DFT results

We ran hybrid DFT (HSE06) on tetragonal CaC2 and found that its calculated band gap is 2.5 eV. When 3C-SiC [F-43m] (-2.4% biaxial strain in the (001) plane) is calculated with DFT (LDA) (remark: doubtful), the hole mass (harmonic mean over directions) is 0.515 m_e. In the lab, unstrained SiC (3C, F-43m) shows a hole mass of 0.45 m_e. We ran DFT (r2SCAN) on AlB2-type NbB2 (-1% uniaxial strain along [0001]) and found that its density of states within about 0.2 eV of the Fermi level is 0.320 states/eV per atom, its mean Fermi velocity is 8.573 10⁵ m/s, its Drude plasma energy (mean over directions) is 8.610 eV, its Drude plasma energy (in the basal plane) is 8.434 eV, its Drude plasma energy (along c) is 8.949 eV and its resistivity times mean free path, ρλ (mean over directions) is 6.120 10⁻¹⁶ Ω m². When Zr2RuB [P63/mmc] is calculated with DFT-PBEsol, the formation energy is -0.2 eV/atom. When CsCl-type TiRu is calculated with AM05, the density of states within about 0.2 eV of the Fermi level is 0.253 states/eV per atom, the mean Fermi velocity is 7.389 10⁵ m/s, the shear modulus (Hill average) is 119.1 GPa, the Young's modulus (Hill average) is 305.5 GPa, the elastic constant C11 is 453.0 GPa and the elastic constant C12 is 124.3 GPa. We ran DFT-PBEsol on α-Sn (+1.5% biaxial strain in the (001) plane) and found that its volume is 35 Å³/atom. As measured, unstrained Sn (Fd-3m) has a volume of 34.19 Å³/atom (diffraction). When antifluorite Na2O (-3% uniaxial strain along [001], other dimensions held) is calculated with LAK, the mean electron effective mass is 0.37 m_e. When GaN (-3% biaxial strain in the (0001) plane) is calculated with SCAN, the volume is 11 Å³/atom. When unstrained GaN (P63mc) is measured, the volume is 11.52 Å³/atom (diffraction).